Computed values

formula  symmetry  system  functional  remark  result  lab value
chromium thiophosphate  C2/m  -  optB88-vdW  -  highest spin moment of any atom 2.953 Bohr magnetons  ordered moment 2.8 μB (for Cr, give or take 0.1, at 3 K, by neutron diffraction, on a powder)
antiperovskite Sc₃AlC  Pm3̄m  -  PBE  doubtful  DOS within ~0.2 eV of E_F 0.198 states/eV per atom  -
In₃GaSe₄  P3m1  uniaxial strain ∥ [0001]: -0.5%  PET-OMAD-S+D3(BJ) (machine-learned potential)  without LO-TO splitting  ω_max(Γ) 261 1/cm  -
La4Fe3O10  I4/mmm  -  PBE+U  -  highest spin moment of any atom 4.180 Bohr magnetons  -